Rh3CoGa2 (P-3m1) by vdW-DF2 → electronic density of states near the Fermi level (within about 0.2 eV) 0.898 states/eV per atom, spin polarisation in the vicinity of the Fermi level -67.56 %, max. atomic spin moment ms 1.788 Bohr magnetons
ZnCdMgS3 (R3m, #160), -1% uniaxial strain along [11-20] by SevenNet-0 (machine-learned potential) → average volume per atom 23.1 Å3/atom
CaSe3 (Pc), on the lattice of BaSe3 by GGA-PBEsol → lowest zone-centre optic mode frequency (negative when imaginary) 23.13 cm-1
ZnHg2BeTe4 (Pmm2, #25) by GGA-PBEsol → enthalpy of formation -0.23 eV atom⁻¹
Al3AsSb2 (I-4m2) by r2SCAN meta-GGA → lowest zone-centre optic mode frequency (negative when imaginary) 67.02 cm-1, direction-averaged lattice contribution to the thermal conductivity at 300 K 42.01 W/m·K, in-plane (⊥ c) lattice thermal conductivity at 300 K 46.43 W/m·K, directionally averaged lattice thermal conductivity at 300 K without isotope scattering 43.34 W/m·K
SnPd2La2As (P-6m2, #187) by rev-vdW-DF2 → electronic density of states near the Fermi level (within about 0.2 eV) 0.524 states/eV per atom
K4GaBr5 (I4) by GGA-PBEsol → lowest zone-centre optic mode frequency (negative when imaginary) 36.67 cm-1
Ga4La4SeS (C2/m, #12) by SevenNet-l3i5 (machine-learned potential) → average volume per atom 25.9 Å3/atom
Ba2AuO2Br (R-3m) by BEEF-vdW (remark: without LO-TO splitting) → highest optical phonon frequency at Γ 533 cm-1
AuMgRbTe2 (Cmme, #67) by HISS+SOC → theoretical smallest valence-to-conduction band gap at the same k-point 3.171 eV
ZrAg2CdS4 (I-4, #82) by r2SCAN meta-GGA → me* 0.66 mₑ
NiZrHf2 (P4/mmm, #123) by r2SCAN meta-GGA → electronic density of states near the Fermi level (within about 0.2 eV) 0.869 states/eV per atom, mean magnitude of the group velocity on the Fermi surface 3.181 10⁵ m/s, unscreened plasma energy averaged over polarisation directions 4.036 eV, in-plane Drude plasma frequency 4.135 eV, c-axis unscreened plasma energy 3.831 eV, directionally averaged resistivity–mean free path product 12.01 10⁻¹⁶ Ω m²
silver orthovanadate (Imm2, #44) by r2SCAN meta-GGA → average volume per atom 14.4 Å3/atom [expt.: Ag3VO4 (C2/c): volume = 14.55 Å³/atom (153 K, diffraction)]
In3PdIr2Mg3 (P-62m, #189) by HSE06 hybrid DFT → theoretical VBM–CBM gap 0.00 eV
copper metavanadate (P-1, #2), +1% uniaxial strain along [001], other dimensions held by GGA-PBEsol → lowest zone-centre optic mode frequency (negative when imaginary) 98.29 cm-1
Cs2Ge2O3 (R-3m, #166) by MACE-MPA-0 (machine-learned potential) → lowest zone-centre optic mode frequency (negative when imaginary) -56.16 cm-1